Ru3B4 in P6_3/mmc, no. 194 by r2SCAN → total magnetic moment per atom 0.00 μB per atom
As in Cmce, no. 64 by r2SCAN+rVV10 → V/N 23.5 Å³ per atom [experiment: volume = 22.13 Å³/atom (diffraction)]